At the LDA level, the (001) face of orthorhombic AgAsS (Pnma, #62) (11.8 Å thick) shows a calculated bandgap energy of 0.00 eV.

At the PET-OMat-S (machine-learned potential) level, Ba2TiSe4 (I4/mmm) shows a bulk modulus B of 46 GPa.

According to PBEsol, a (11-20) thin film of lanthanum iridium arsenide LaIrAs$_2$ (≈10-Å-thick layer with the outermost La substituted by Y, indices in the ordered crystal's lattice basis) has a mean nearest-neighbour distance of 2.578 Å, a z$_{max}$ − z$_{min}$ of the atomic positions of 8.407 Å and a distance from a substituted site to the nearest host atom in the film of 2.817 Å.

At the r2SCAN level, tetragonal Ta-Nb-W-Mo compound TaNbW$_4$Mo$_2$ (P-4m2, #115) shows an average DOS within approximately ±0.4 eV of the Fermi level of 0.409 states/eV per atom.

According to r2SCAN, the (110) surface of ZrPdAg (I4mm) (12.3 Å film) has a work function φ of 4.25 eV.

According to PBEsol, Sr substituting for La (6-fold site) in La3Pt9AlB2 (P-3m1) (1 in 6) has a ΔE$_{sub}$ of 0.77 eV.

According to MS-B86bl, the point defect P$_{\mathrm{C}}$ (site 1 of 3) in rhombohedral Nb$_6$C$_3$N (R3, #146) (on 1 of 12 sublattice sites) has an average DOS within approximately ±0.4 eV of the Fermi level of 0.426 states/eV per atom.

At the r2SCAN level, the (100) face of tetragonal indium aluminum nitride InAl$_4$N$_5$ (I-4, #82) (14.2 Å thick) shows a calculated bandgap energy of 1.23 eV. As measured, Al0.8In0.2N (alloy, P63mc) has a band gap of 4.24 eV (film, along c, 300 K, spectroscopic ellipsometry).

At the HSEsol level, cubic Zr-Ru-Sn compound ZrRu$_2$Sn (Fm-3m, #225) shows an average DOS within approximately ±0.4 eV of the Fermi level of 0.056 states/eV per atom.

At the mBEEF level, the (100) face of monoclinic Sc$_3$SiSe (P2$_1$/m, #11) (14.9 Å thick) shows an average DOS within approximately ±0.2 eV of the Fermi level of 0.812 states/eV per atom.

According to HSE06, rhombohedral Sb$_4$Te$_3$ (R-3m, #166) (remark: doubtful) has a calculated largest energy gap near the Fermi level of 0.279 eV and a calculated ε(lowest unoccupied) − ε(highest occupied) of 0.279 eV.

At the optB88-vdW level, the (101) face of tetragonal yttrium boride YB$_4$ (P4/mbm, #127) (5.2 Å thick) (remark: doubtful: it includes the strain energy of another functional's geometry) shows a specific surface energy of 2.61 J/m^2.

According to r2SCAN, monoclinic rubidium sodium copper antimonide RbNaCuSb (P2$_1$/m, #11) has a Voigt–Reuss–Hill shear modulus of 11.41 GPa, a Young's modulus (Voigt–Reuss–Hill average) of 29.60 GPa, a Poisson's ratio (Hill) of 0.297, a longitudinal sound speed in the polycrystalline material of 3.079 km/s, an isotropic aggregate V$_S$ of 1.655 km/s and a Debye characteristic temperature from elastic data of 178.5 K.

At the BEEF-vdW level, monoclinic Zr$_2$HfS$_3$Se$_3$ (Cm, #8) shows a calculated bandgap energy of 0.62 eV.

At the LDA level, the (001) face of CaGeO$_3$ perovskite (Pnma, #62) (5.3 Å thick) shows an EA of 2.91 eV.

At the r2SCAN level, Sr2ScPd7P3 (I-4m2) shows a lattice parameter a of 4.161 Å and a unit-cell parameter c of 26.84 Å.

According to HSE06, the (110) face of cubic Sc-Pd-Ga compound ScPd$_2$Ga (Fm-3m, #225) (20.0 Å thick) (remark: doubtful: it includes the strain energy of another functional's geometry) has a specific surface energy of 1.26 J/m^2.

At the HLE16 level, tetragonal cesium gold manganese bromide Cs$_2$AuMnBr$_6$ (I4/mmm, #139) shows a largest single-site spin moment (m$_{max}$) of 4.347 μB.

At the r²SCAN+D3(BJ) level, a two-dimensional structure of monoclinic tin platinum sulfide Sn$_2$PtS$_6$ (C2/m, #12) (1-layer) shows a formation energy from the elements of -0.52 eV per atom.

At the PBEsol level, tetragonal tantalum niobium silicide TaNb$_4$Si$_3$ (I4/mcm, #140) shows a formation energy from the elements of -0.70 eV per atom.

According to r2SCAN, the (100) face of tetragonal Sr-Co-Ga compound SrCo$_2$Ga$_2$ (P4/nmm, #129) (6.2 Å thick) has a calculated bandgap energy of 0.00 eV.

According to HSE06, the (010) face of orthorhombic Mn$_2$GeO$_4$ (Pbam, #55) (13.9 Å thick) (remark: not the ground state) has a total magnetic moment per atom of 1.43 μB/atom.

At the PBEsol level, Lu substituting for Sr in Sr2VNbO6 (C2/m) (1 in 6) shows an average DOS within approximately ±0.4 eV of the Fermi level of 0.323 states/eV per atom, a spin polarization near E$_F$ of 57.64 %, a net spin magnetisation per cell of 6.595 μB and a largest single-site spin moment (m$_{max}$) of 1.504 μB.

At the PBEsol level, the (11-20) face of rhombohedral cadmium indium oxide Cd$_2$In$_2$O$_5$ (R3m, #160) (7.1 Å thick) shows a specific surface energy of 0.84 J/m^2.